DFT-PBEsol run on CoNiB2 (P21/m), (100) surface, 7.4 Å film finished: density of states within about 0.2 eV of the Fermi level = 0.700 states/eV per atom
DFT-r2SCAN run on α-CTa₂, (10-10)-oriented surface, 8.0 Å thick finished: density of states within about 0.2 eV of the Fermi level = 0.715 states/eV per atom
DFT-PBEsol run on AlMo (Cmmm) finished: density of states within about 0.2 eV of the Fermi level = 0.589 states/eV per atom, mean Fermi velocity = 6.497 10⁵ m/s
DFT-PBEsol run on CSeTa₂ (Imm2), (010)-oriented surface, 4.8 Å thick finished: density of states within about 0.2 eV of the Fermi level = 0.735 states/eV per atom
DFT-PBE run on Ge₂PtZr (Pmn2₁), (100)-oriented surface, 4.1 Å thick finished: density of states within about 0.2 eV of the Fermi level = 0.547 states/eV per atom
DFT-PBEsol run on CdHf, (110)-oriented slab, parent-cubic {100} orientation, with a thickness of about 9 Å finished: density of states within about 0.2 eV of the Fermi level = 0.791 states/eV per atom
DFT-r2SCAN run on Ni2PAs (P-6m2), (11-20) surface, 7.0 Å film finished: density of states within about 0.2 eV of the Fermi level = 0.553 states/eV per atom
DFT-PBE run on Bh CoPt (P-6m2), (11-20) surface, 9.4 Å film finished: density of states within about 0.2 eV of the Fermi level = 1.243 states/eV per atom, spin polarisation near the Fermi level = -73.33 %, largest spin moment on one atom = 2.038 μB
DFT-PBEsol run on CdS₂Sn (P4/mmm) finished: density of states within about 0.2 eV of the Fermi level = 0.187 states/eV per atom
DFT-PBE run on NiPt (R-3m), (11-20) surface, 5.4 Å film finished: density of states within about 0.2 eV of the Fermi level = 1.857 states/eV per atom, spin polarisation near the Fermi level = -70.72 %, largest spin moment on one atom = 0.921 μB
DFT (LDA) run on SiTi, (010)-oriented slab, thickness of about 9 Å, with substitution of the outermost Si by Al finished: density of states within about 0.2 eV of the Fermi level = 0.819 states/eV per atom
vdW-DF-cx run on TiRh (R-3m), (11-20) surface, 8.8 Å film finished: density of states within about 0.2 eV of the Fermi level = 1.077 states/eV per atom
DFT-PBEsol run on CrP, (100)-oriented slab, thickness: approx. 8 Å finished: density of states within about 0.2 eV of the Fermi level = 0.977 states/eV per atom
DFT-r2SCAN run on Si₄TaW (C2/m), (100)-oriented surface, 12.0 Å thick finished: density of states within about 0.2 eV of the Fermi level = 0.461 states/eV per atom
r2SCAN+rVV10 run on Al₃NiPt (P3m1) finished: density of states within about 0.2 eV of the Fermi level = 0.191 states/eV per atom, shear modulus (Hill average) = 89.49 GPa, Young's modulus (Hill average) = 225.7 GPa, elastic constant C11 = 258.9 GPa, elastic constant C12 = 101.4 GPa, elastic constant C13 = 94.04 GPa
DFT (LDA) run on MoReSe₄ (Cm), isolated sheet, 2 monolayers finished: density of states within about 0.2 eV of the Fermi level = 0.429 states/eV per atom
DFT-PBE run on CoFe (P-6m2), (11-20)-oriented surface, 7.3 Å thick (remark: doubtful) finished: density of states within about 0.2 eV of the Fermi level = 2.463 states/eV per atom
DFT-r2SCAN run on PSc (P6₃/mmc) finished: density of states within about 0.2 eV of the Fermi level = 0.122 states/eV per atom
DFT (LDA) run on AlFe (Pm-3m) finished: density of states within about 0.2 eV of the Fermi level = 1.123 states/eV per atom, mean Fermi velocity = 3.172 10⁵ m/s, spin polarisation near the Fermi level = -59.35 %, largest spin moment on one atom = 0.617 μB; vs measured: ordered moment = 0 μB (for Fe)
DFT-PBE run on Ir2P (Fm-3m), (111) surface, 16.1 Å film (remark: doubtful) finished: density of states within about 0.2 eV of the Fermi level = 0.326 states/eV per atom
DFT (LDA) run on C₃MoSi₂ (Imm2), (010)-oriented surface, 14.5 Å thick finished: density of states within about 0.2 eV of the Fermi level = 0.380 states/eV per atom
rev-vdW-DF2 run on TaW (P2/m), (010)-oriented surface, 11.3 Å thick (remark: doubtful) finished: density of states within about 0.2 eV of the Fermi level = 0.852 states/eV per atom
r2SCAN+rVV10 run on BiNi₃Sn₃ (Cm) finished: density of states within about 0.2 eV of the Fermi level = 0.425 states/eV per atom
DFT-PBE run on α-Si₂W, (001)-oriented surface, 15.6 Å thick finished: density of states within about 0.2 eV of the Fermi level = 0.387 states/eV per atom